Benchmark for Na3AsS3 (P213)

Volume. Measurements give 22.45 Å³/atom (diffraction). Calculations give 22.19 Å³/atom with r²SCAN and 21.64 Å³/atom with r²SCAN+rVV10.

Density. Measurements give 2.47 g/cm³. Calculations give 2.57 g/cm³ with r²SCAN and 2.63 g/cm³ with r²SCAN+rVV10.